rhombohedral InCuF6 (space group R-3) was studied in r2SCAN+U, where its bulk modulus equals 39 GPa.

Within r2SCAN, tetragonal Cu4Pd (space group P4_2/m) is found to have a bulk modulus of 168 GPa.

tetragonal Sc5GeTe4 (space group I4/m) was studied in r2SCAN, where its bulk modulus equals 65 GPa.

Within r2SCAN, orthorhombic NiHoC2 (space group Amm2) is found to have a bulk modulus of 173 GPa.

Within r2SCAN, orthorhombic SnCa3F2 (space group Pnma) is found to have a bulk modulus of 46 GPa.

Within r2SCAN, orthorhombic ordered Cu2Sn0.5Ge0.5 (space group Cmcm) is found to have a bulk modulus of 119 GPa.

Within r2SCAN, Ra3ZnO4 (space group R-3c) is found to have a bulk modulus of 70 GPa.

Within PBEsol, tetragonal Sn3Sr5 (space group I4/mcm) is found to have a bulk modulus of 28 GPa.

AgAl3Sb2Te2 (space group P-4m2) was studied in r2SCAN+rVV10, where its bulk modulus equals 53 GPa.

cubic Co7Ti4Si6 (space group Im-3m) was studied in r2SCAN, where its bulk modulus equals 207 GPa.

orthorhombic palladium diselenide was studied in r2SCAN, where its bulk modulus equals 34 GPa.

Within r2SCAN, cubic WTi (space group Fd-3m) is found to have a bulk modulus of 180 GPa.

Within r2SCAN+rVV10, orthorhombic ThK5F9 (space group Cmc2_1) is found to have a bulk modulus of 35 GPa.

tetragonal MnSr2Ge2O7 (space group P-42_1m) was studied in r2SCAN+U, where its bulk modulus equals 80 GPa.

HfRuGa (space group P-62m) was studied in PBEsol, where its bulk modulus equals 193 GPa.

trigonal AgTmTe2 (space group P-3m1) was studied in r2SCAN+rVV10, where its bulk modulus equals 57 GPa.

tetragonal CuLi3O3 (space group P4_2/mnm) was studied in r2SCAN+U, where its bulk modulus equals 86 GPa.

Within r2SCAN, rhombohedral Ta4Na2O11 (space group R-3c) is found to have a bulk modulus of 166 GPa.

Within r2SCAN, orthorhombic NiMo2WB3 (space group Cmcm) is found to have a bulk modulus of 329 GPa.

Na2Ge2S5 (space group Cmcm) was studied in r2SCAN+rVV10, where its bulk modulus equals 23 GPa.

orthorhombic calcium titanate (space group Pnma) was studied in r2SCAN, where its bulk modulus equals 191 GPa. Experimentally, it has a bulk modulus of 171 GPa (high-pressure diffraction).

Within r2SCAN+rVV10, cubic BiNaTe2 (space group Fd-3m) is found to have a bulk modulus of 34 GPa.

orthorhombic Ca2BiO6As (space group Cmc2_1) was studied in r2SCAN, where its bulk modulus equals 71 GPa.

tetragonal SnIn2CdP4 (space group I-42m) was studied in r2SCAN+rVV10, where its bulk modulus equals 69 GPa.